PBE+D3(BJ) gives trigonal tellurium a lowest optical phonon at the zone centre (negative if imaginary) of 78.90 cm⁻¹.
PET-OMAD-S (machine-learned potential) predicts that beryllium [P6$_{3}$/mmc, no. 194] has a lowest optical phonon at the zone centre (negative if imaginary) of 466.2 cm⁻¹.
CHGNet 0.3.0+D3(BJ) (machine-learned potential) predicts that CdHgS$_{2}$ [P$\bar{4}$m2, no. 115] (sheared by +2.25% between the [110] and [001] axes) has a lowest optical phonon at the zone centre (negative if imaginary) of 37.69 cm⁻¹.
SevenNet-l3i5 (machine-learned potential) predicts that HfZr$_{3}$S$_{8}$ [Amm2, no. 38] has a lowest optical phonon at the zone centre (negative if imaginary) of 46.40 cm⁻¹.
PET-OMat-S (machine-learned potential) gives GeSi$_{3}$O$_{8}$ [Immm, no. 71] (+3% (010) biaxial strain) a lowest optical phonon at the zone centre (negative if imaginary) of 79.93 cm⁻¹.
MACE-MPA-0 (machine-learned potential) predicts that CdPtAgGa [F-43m] has a lowest optical phonon at the zone centre (negative if imaginary) of 70.48 cm⁻¹.
DFT (PBE) gives KZnP [P6$_{3}$/mmc, no. 194] a lowest optical phonon at the zone centre (negative if imaginary) of 55.56 cm⁻¹.
DFT (PBEsol) predicts that LaScO3 [P3m1] (at 6 GPa) has a lowest optical phonon at the zone centre (negative if imaginary) of 146.2 cm⁻¹, a mean electronic relative permittivity of 5.161, a long-wavelength refractive index (mean over directions) of 2.272 and a birefringence (extraordinary less ordinary index) of -0.053. Experiment gives LaScO3 (Pnma) a refractive index of 2.11 (film, ellipsometry at 400 nm).
MACE-MPA-0 (machine-learned potential) predicts that WHfO$_{4}$ [Cmmm, no. 65] (remark: doubtful: it relaxed to a cell whose proportions differ from the given one's by over 8%) has a lowest optical phonon at the zone centre (negative if imaginary) of -186.0 cm⁻¹.
MACE-MPA-0 (machine-learned potential) predicts that MoAg [P4/nmm, no. 129] has a lowest optical phonon at the zone centre (negative if imaginary) of -34.28 cm⁻¹.
DFT (PBEsol) predicts that CsCuO2 [Cmcm] (+1.5% biaxial strain in the (001) plane) has a lowest optical phonon at the zone centre (negative if imaginary) of 51.83 cm⁻¹.
PBE+D3(BJ) predicts that HfSnS$_{4}$ [P2/m, no. 10] has a lowest optical phonon at the zone centre (negative if imaginary) of 45.02 cm⁻¹.
PET-OMat-S (machine-learned potential) gives Ti$_{2}$TaAlRu$_{4}$ [P4/mmm, no. 123] a lowest optical phonon at the zone centre (negative if imaginary) of 130.2 cm⁻¹.
PBE+D2 predicts that wurtzite aluminium nitride [P6$_{3}$mc, no. 186] ([0001] axis strained uniaxially by +1%) has a lowest optical phonon at the zone centre (negative if imaginary) of 225.0 cm⁻¹.
GFN1-xTB (tight binding) gives a sheet of NbSe2 a lowest optical phonon at the zone centre (negative if imaginary) of 111.0 cm⁻¹.
DFT (PBEsol) predicts that Ge$_{3}$Si$_{3}$N$_{8}$ [R$\bar{3}$m, no. 166] has a lowest optical phonon at the zone centre (negative if imaginary) of 218.8 cm⁻¹, a mean electronic relative permittivity of 5.989, a long-wavelength refractive index (mean over directions) of 2.447 and a birefringence (extraordinary less ordinary index) of 0.046.